Calculated properties

CdMgSe2 (No. 115) by r2SCAN+rVV10 → crystal density 4.51 g/cm³, energy relative to competing phases 12 meV per atom, cohesive energy per atom 3.22 eV atom⁻¹
Cd3Se2S (No. 156) by HSE06 with spin-orbit coupling → HSE06 linear spin-splitting constant α_CBM 0.00 eV Å, Rashba-like share of the spin pattern at the bottom of the conduction band (HSE06 hybrid functional) 0.00 %, HSE06 VBM valley splitting 0.000 meV, direct–fundamental bandgap difference ΔEg in HSE06 with SOC 0.00 eV
Co2CaGe2 (No. 139) by DFT (r2SCAN) (remark: the magnetic order is undecided) → maximum magnetic moment on an individual atom 0.55 μ_B, net magnetization 0.00 T, absolute value of the spin polarization at EF 0.00 %, energy of the lowest non-ferromagnetic order relative to the ferromagnetic state -1 meV per magnetic atom
(110) Ga4Cr surface (No. 58) by DFT (r2SCAN) → E_vac − EF 4.4 eV
RuYCaH6 (No. 216) by DFT (r2SCAN) (remark: the crystal is unstable) → H2 release energy 0.14 eV per molecule
MgCa3O4 (No. 166) by DFT (r2SCAN) → modulus of rigidity 81 GPa, Young's modulus E 201 GPa
Sn2Rh8Mg (No. 71) by PBEsol+DMFT at 600 K with a fixed double counting → magnetic-ion contribution to the states at the poorer edge of the DMFT gap (0 if there is no gap or a wide band sets it) 0.00 %
Ti4C3N (No. 166) by DFT (r2SCAN) → crystal density 5.03 g/cm³, energy relative to competing phases 6 meV per atom, cohesive energy per atom 7.04 eV atom⁻¹, electronic DOS g(EF) 0.18 per eV per atom
Ir6VTi5 (No. 71) by DFT (r2SCAN) → formation enthalpy -0.9 eV atom⁻¹
(112) InCs4I5 surface (No. 79) by r2SCAN+rVV10 → surface energy σ 0.2 J/m2
L12 Ni3Si by r2SCAN, harmonic → r2SCAN-calculated lowest optical vibrational frequency at Γ (minus sign for imaginary modes) 211 cm⁻¹, highest q = 0 phonon frequency from the analytic part of the r2SCAN dynamical matrix 338 cm⁻¹, ω_min at cell-doubling q-points (r2SCAN, negative if imaginary) 69 cm⁻¹, wavenumber of the largest imaginary mode at the r²SCAN level (written as negative, 0 if absent) 0 cm⁻¹, ω_max (r2SCAN) 358 cm⁻¹, r2SCAN phonon frequency averaged over all modes 233 cm⁻¹
SiPo (No. 160) by r2SCAN+rVV10 → bulk modulus B 40 GPa
Li8Mn3Cr(PO4)6 (P1) by r2SCAN+U (remark: the magnetic order is undecided) → maximum magnetic moment on an individual atom 4.19 μ_B, net magnetization 0.02 T, energy of the lowest non-ferromagnetic order relative to the ferromagnetic state -1 meV per magnetic atom
BaB2S4 (No. 9) by DFT (r2SCAN) → crystal density 3.15 g/cm³, energy relative to competing phases -36 meV per atom, cohesive energy per atom 4.90 eV atom⁻¹
half-Heusler AlLiSi by DFT (r2SCAN) → volume 17 Å³/atom [experiment: volume = 17.38 Å³/atom (diffraction)]
(112) BeFe2 surface (No. 140) by DFT (r2SCAN) → surface energy σ 2.7 J/m2
Sc5As4Te (No. 194) by DFT (r2SCAN) → gravimetric H2 uptake in the first step 0.15 %
InEu3O (No. 221) by DFT (r2SCAN) (remark: the magnetic order is undecided) → maximum magnetic moment on an individual atom 6.67 μ_B, net magnetization 0.00 T, absolute value of the spin polarization at EF 0.00 %, energy of the lowest non-ferromagnetic order relative to the ferromagnetic state -1 meV per magnetic atom
Li3V5O10 (P-1) by r2SCAN+U → modulus of rigidity 69 GPa, Young's modulus E 167 GPa
GaAg2BSe4 (No. 1) by hybrid DFT (HSE06) → calculated minimum direct energy gap 2.07 eV
orthorhombic perovskite MgNaF3 by DFT (r2SCAN) → crystal density 3.12 g/cm³, energy relative to competing phases -24 meV per atom, cohesive energy per atom 4.60 eV atom⁻¹ [experiment: density = 3.06 g/cm³ (neighborite, calculated from lattice constants, X-ray cell)]
(210) AgCaSb surface (No. 62) by r2SCAN+rVV10 → surface energy σ 0.8 J/m2
(111) L12 Mn3Sb surface by DFT (r2SCAN) → surface energy σ 0.9 J/m2
CaO2 (No. 139) by DFT (r2SCAN) → net spin moment 0.0 μB per atom
Co2YH6 (No. 191) by DFT (r2SCAN) → formation enthalpy -0.3 eV atom⁻¹
ThPtS2 (No. 156) by rev-vdW-DF2 → volume 23 Å³/atom
Au3InBi2 (Cmcm) by DFT (r2SCAN) → volume 25 Å³/atom
SmHfF7 (P21) by hybrid DFT (HSE06) (remark: 4f levels left out) → calculated VBM–CBM gap 9.3 eV
KLi2Sb (Pmmn) by r2SCAN+rVV10 → bulk modulus B 18 GPa
(001) CuCo2Fe8 surface (No. 12) by DFT (r2SCAN) → surface energy σ 2.4 J/m2
(102) Be3ZnO4 surface (No. 121) by DFT (r2SCAN) → IP 6.7 eV
V3CP (Cmcm) by DFT (r2SCAN) → crystal density 5.81 g/cm³, energy relative to competing phases 11 meV per atom, cohesive energy per atom 5.80 eV atom⁻¹, electronic DOS g(EF) 0.69 per eV per atom